According to r2SCAN, tetragonal ZrSrO₃ (space group No. 99) has a volume of 14 Å³ per atom. In the lab, ZrSrO3 (Pnma) shows a volume of 13.79 Å³/atom (diffraction).
At the MACE-MPA-0+D3(BJ) (machine-learned potential) level, LaCuOSe (space group P4/nmm) (-1% uniaxial strain along [100]) shows a volume of 18 Å³ per atom. As measured, unstrained LaCuOSe (P4/nmm) has a volume of 18.19 Å³/atom (diffraction).
According to PBE, rhombohedral Sb (space group R-3m) has a volume of 32 Å³ per atom. When Sb (R-3m) is measured, the volume is 29.99 Å³/atom (78 K, diffraction).
According to PBE+D3, wurtzite InAs (space group No. 186) has a volume of 29 Å³ per atom. Measurements on InAs (F-43m) find a volume of 27.79 Å³/atom (diffraction).